## cesium bismuthide (Cs3Bi) (Fm-3m, cubic), 2 GPa
GW (G₀W₀@LDA) results
calculated energy gap: 1.36 eV
measured: Cs3Bi (β, Fm-3m) at ambient pressure: band gap 0.55 eV

## ScSb5O12 (R-3m), on the lattice of LaSb5O12
optB88-vdW results
calculated energy gap: 2.85 eV

## Sr2ZrHfO6 (P4/mmm), at 4 GPa
revPBE results
calculated energy gap: 3.49 eV

## wurtzite silicon carbide, +1% biaxial strain parallel to (11-20)
HSE06@PBE results
calculated energy gap: 3.14 eV
measured: unstrained SiC (2H, P63mc): band gap 3.2 eV

## Ga3Al2As4P (R3m)
r²SCAN+D4 results
calculated energy gap: 1.45 eV

## ordered TiS1.5Se0.5 (P3m1, trigonal)
LAK results
calculated energy gap: 0.00 eV

## CdZnS2 (P3m1)
DFT-LDA results
calculated energy gap: 1.20 eV

## SiO2 (P6222)
PBE+D3(BJ) results
calculated energy gap: 5.60 eV
measured: SiO2 (amorphous): band gap 8.9 eV (approximate)

## nickel tungstate (NiWO4) (P2/c, monoclinic)
BLYP results
remark: not the ground state
calculated energy gap: 0.60 eV
measured: band gap 2.97 eV (wolframite)

## Sn2PdLi (Fm-3m, cubic), constrained to the LiPdGa2 lattice
DFT (PBEsol) results
calculated energy gap: 0.00 eV

## TiSnBa2O6 (P4/mmm, tetragonal), +3% axial strain in the [100] direction
HSE06 hybrid DFT results
calculated energy gap: 2.95 eV

## Ta2LaCeSe2 (P4mm, tetragonal), constrained to the CeLaTa2Te2 lattice
DFT-LDA results
calculated energy gap: 0.00 eV

## AlSb (F-43m), +1.6% biaxial strain in the (001) plane
PBE0@PBE results
calculated energy gap: 2.14 eV
measured: unstrained AlSb (F-43m): band gap 1.6 eV (300 K)

## GaAl2InSe6 (R3, rhombohedral)
DFT-LDA results
calculated energy gap: 0.23 eV

## In (I41/amd)
DFT (PBEsol) results
calculated energy gap: 0.00 eV
measured: In (I4/mmm): band gap 0 eV (a metal, no gap)

## CuAu-I ordered InGaAs2 (P-4m2)
HSE06+D3(BJ) results
calculated energy gap: 0.39 eV
measured: Ga0.5In0.5As (alloy, F-43m): band gap 0.81 eV

## LaBiS2Cl2 (R3m), at 6 GPa
DFT (PBEsol) results
calculated energy gap: 2.20 eV

## SnTiSr2O6 (I4/m, tetragonal), +2.4% biaxial strain parallel to (001)
HSE06 hybrid DFT results
calculated energy gap: 4.28 eV

## Ni3Mn (P4/mmm, tetragonal)
PW91 results
calculated energy gap: 0.00 eV
measured: Ni3Mn (ordered fcc, Pm-3m): band gap 0 eV (metallic, no gap)

## ReSeTe, ultrathin sheet
DFT (PBEsol) results
calculated energy gap: 0.00 eV

## ScRuCd2 (Fm-3m), on the lattice of ScRuGa2
DFT (PBE) results
calculated energy gap: 0.00 eV

## InAl2P2As (P3m1), +1.12% shear strain between [1-100] and [11-20]
DFT-LDA results
calculated energy gap: 0.60 eV

## wurtzite cadmium telluride (P63mc, hexagonal)
HSE06@PBE results
calculated energy gap: 1.49 eV
measured: CdTe (wurtzite, P63mc): band gap 1.53 eV (nanostructure, micro-photoluminescence)

## α-CsCl (Pm-3m)
GW (G₀W₀@LDA) results
calculated energy gap: 7.46 eV
measured: band gap 8.3 eV